Within PBE+D3(BJ), monoclinic Mo2SeTe3 (space group Pm) is found to have an average DOS within approximately ±0.4 eV of the Fermi level of 0.368 states/eV per atom.
The (100) surface of CaBe2Ge2 (space group P4/nmm) (4.0 Å film) was studied in PBE (remark: doubtful: the k-mesh, or the interpolation on it, may be too coarse), where its average DOS within approximately ±0.2 eV of the Fermi level equals 0.380 states/eV per atom.
Within PBE, the (11-20) surface of Ga2AlPSb2 (space group P3m1) (4.2 Å film) is found to have an ionization energy of 5.04 eV.
Within HSE06@PBE, neutral antisite Si on the Ge sublattice (Si_Ge) (next to 3 Ge and 1 Si) in rhombohedral Ge3Si (space group R3m) (cell size N_atoms = 28) is found to have a computed width of the largest electronic gap close to EF of 0.901 eV and a computed electronic gap between occupied and empty levels of 0.901 eV.
Within PBEsol, the (11-20) trigonal BaSrZnAs2 surface (space group P3m1) (8.7 Å slab) is found to have an average nearest-neighbor distance ⟨dNN⟩ of 2.743 Å, an extent of the slab's atomic coordinates along the surface normal of 7.736 Å and a separation of the closest pair of atoms of 2.322 Å.
A neutral O vacancy (3-fold site) in a sheet of PdSeO3 (20-atom cell) was studied in LDA (remark: doubtful), where its ionization energy equals 5.96 eV.
Within PBEsol, TiCd (space group P4/nmm) is found to have a cell parameter a of 2.864 Å and a cell length c of 8.865 Å. In experiments on it, a = 2.904, c = 8.954 Å (B11).
the (010) orthorhombic Al3P2As surface (space group Imm2) (5.9 Å slab) was studied in WC, where its ionization energy equals 5.35 eV.
monoclinic Pt2GeSi (space group P21/m) was studied in r2SCAN, where its average DOS within approximately ±0.4 eV of the Fermi level equals 0.239 states/eV per atom.
CaCu5-type LaCu5 (space group P6/mmm) was studied in RPBE, where its average DOS within approximately ±0.4 eV of the Fermi level equals 0.624 states/eV per atom.
rhombohedral TaSiC2 (space group R3m) was studied in PET-OMat-S (machine-learned potential), where its V/N equals 12.4 Å³/atom.
Neutral interstitial Ge (Ge_i) in tetragonal germanium arsenide (32-atom supercell, As-rich conditions) was studied in PET-OMat-S (machine-learned potential), where its E_f equals 1.77 eV.
orthorhombic SrCa3Zn2N4 (space group Amm2) was studied in r2SCAN, where its computed electronic band gap equals 0.98 eV.
Within HSE06@PBE, trigonal In3Al3SbP2As3 (space group P31m) is found to have a computed Eg (direct) of 1.483 eV.
corundum-type gallium(III) oxide was studied in PBE, where its computed Eg (direct) equals 2.881 eV. In the lab, it shows a smallest direct gap of 5.3 eV (α (corundum)).
Within PBE+D3(BJ), a sheet of SbBr3 (space group C2/m) (1 layer) is found to have a cleaving energy of 0.18 J/m².
Within PBE+D3(BJ), a P-on-Te substitution (P_Te) in trigonal In4TeSe2S (space group P3m1) (site fraction 1/4) is found to have a cell parameter a of 4.044 Å, a cell length c of 16.73 Å, an avg. dopant–NN distance (3 neighbors) of 2.519 Å and a relative change in volume per atom of -2.439 %.
A neutral N vacancy (next to 1 Na, 2 Sc and 4 Zn) in NaScZn4N4 (space group P2/m) (30-atom cell) was studied in PBEsol, where its average outward breathing displacement of the defect's nearest neighbours equals -0.015 Å and its largest displacement of a host atom equals 0.258 Å.
Within SevenNet-l3i5 (machine-learned potential), Ti2NbVGe8 (space group C222) is found to have an isotropic aggregate VS of 2.856 km s⁻¹ and a Debye temperature (elastic) of 376.8 K.
A neutral In vacancy (V_In) in orthorhombic Sc2InAlN4 (space group Pmmm) (cell size N_atoms = 32) was studied in PBE, where its average outward breathing displacement of the defect's nearest neighbours equals 0.104 Å and its largest displacement of a host atom equals 0.178 Å.
Within r2SCAN, a (010) film of PtGe2 (about 12 Å thick) is found to have an average DOS within approximately ±0.2 eV of the Fermi level of 0.408 states/eV per atom.
Within HSE06@PBE, orthorhombic magnesium germanium nitride (space group Pna21) is found to have a computed Eg (direct) of 4.093 eV. Experimentally, MgGeN2 (Pna21) has a band gap of 4.28 eV (film, optical transmittance).
Within PBE, the (100) orthorhombic PtNiSi2 surface (space group Pmn21) (8.8 Å slab) is found to have a surface energy of 1.58 J/m².
Within PBE, the (110) B2 PtAl surface (6.6 Å slab) is found to have an average nearest-neighbor distance ⟨dNN⟩ of 2.622 Å, an extent of the slab's atomic coordinates along the surface normal of 4.472 Å and a separation of the closest pair of atoms of 2.564 Å.
the (10-10) hcp zinc surface (11.3 Å slab) was studied in LDA (remark: doubtful: it includes the strain energy of another functional's geometry), where its surface energy equals 1.51 J/m². As measured, Zn (P63/mmc) has a mean surface energy of 0.83 J/m² (solid at melting point).
A neutral Mg vacancy in half-Heusler MgCuBi (space group F-43m) (24-atom cell, from the pure elements) was studied in PBE+D3, where its E_f equals 0.91 eV.
A Co-on-Ga substitution (Co_Ga) in tetragonal InGaN2 (space group P-4m2) (-2% (001) epitaxial strain, dopant fraction 1/8) was studied in PBEsol (remark: doubtful: it includes the strain energy of another functional's geometry), where its substitution energy E_sub equals 2.93 eV.
Within PW91, a freestanding sheet of rhombohedral Ga2TeSe (space group R3m) (layer count 1) (remark: doubtful) is found to have an electron affinity of 4.23 eV.
Within PBEsol, hexagonal ZrMoN2 (space group P-6m2) is found to have an average DOS within approximately ±0.4 eV of the Fermi level of 0.410 states/eV per atom.
Within WC, a F-on-O substitution (F_O) (4-fold site) in M'-yttrium tantalate (space group P2/c) (site fraction 1/16) is found to have a computed width of the largest electronic gap close to EF of 3.810 eV and a computed electronic gap between occupied and empty levels of 0.085 eV. Measurements on YTaO4 (P2/c) find an optical gap of 5.1 eV (at an unstated temperature, from absorption and luminescence, on a powder).
MgZnAl4O8 (space group F-43m) was studied in PBE+D3(BJ) (remark: doubtful: it includes the strain energy of another functional's geometry), where its mixing energy relative to MgAl2O4 and ZnAl2O4 in the Fd-3m structure equals -1.675 meV per atom.
Within HSE06@PBE, the (0001) β-silicon nitride surface (5.8 Å slab) is found to have a computed electronic band gap of 3.73 eV. Measurements on bulk Si3N4 (amorphous) find a band gap of 5.0 eV (approximate value).